DFT results

compound & space group & case & theory & remark & result & experiment \\
\hline
Ba$_2$AuCu & R3m, no. 160 & - & HSEsol & without LO-TO splitting & ω$_{max}$(Γ) 136 cm^-1 & - \\
CuAu-ordered CuAlSe$_2$ & - & +1.6% axial strain in the [110] direction & GW (G0W0 from HSE06) & - & computed band-gap energy 2.31 eV & unstrained CuAlSe2 (I-42d): band gap 2.6 eV \\
Ba2Sr2O3 & Cmm2 & - & DFT-HSE06 & - & highest phonon frequency at q = 0 for the cell used in the calculation 342.9 cm^-1; enthalpy of mixing ΔH$_{mix}$ from the P-43m end members Ba$_4$O$_3$ and Sr$_4$O$_3$ 10.06 meV per atom & - \\
Na$_2$Rh & Fm-3m, no. 225 & - & optPBE-vdW & - & lowest zone-center optical phonon frequency (negative if imaginary) 146.6 cm^-1 & - \\
W$_2$Ta$_2$C$_3$ & C2/m, no. 12 & - & PET-OMat-S (machine-learned potential) & without LO-TO splitting & ω$_{max}$(Γ) 714 cm^-1 & - \\
Zn$_3$Ga$_3$Te$_2$SeI$_3$ & P31m, no. 157 & - & rVV10 & - & computed band-gap energy 0.48 eV & - \\
1T-NbTe$_2$ & - & under 1 GPa & optB88-vdW & - & average volume per atom 27.8 Å³/atom & NbTe2 (C2/m) at ambient pressure: volume 26.20 Å³/atom (diffraction) \\
FrK$_2$I$_2$Br & Cm, no. 8 & - & DFT-PBEsol & - & mean electronic dielectric constant ε$_∞$ 2.914; n$_∞$ (orientational average) 1.707 & - \\
Ag$_2$Se & Cmcm, no. 63 & - & DFT-HSE06 & - & mean density of states in a window of roughly ±0.2 eV centred on E$_F$ 0.077 states/eV per atom & - \\
Sc$_4$HgAs$_4$Se & R3m, #160 & +3% uniaxial strain along [11-20] & DFT-PBEsol & without LO-TO splitting & ω$_{max}$(Γ) 292 cm^-1 & - \\
HgZn$_3$S$_2$Se$_2$ & Pm, no. 6 & +1% axial strain in the [100] direction & MACE-MPA-0 (machine-learned potential) & - & lowest zone-center optical phonon frequency (negative if imaginary) 31.63 cm^-1 & - \\
Ag$_2$HgGeTe$_4$ & I-42m, no. 121 & under biaxial strain of +1% in the (100) plane & optPBE-vdW & - & strain energy E$_s$ 0.659 meV per atom; mean in-plane stress σ$_∥$ (positive = tensile) 0.328 GPa & - \\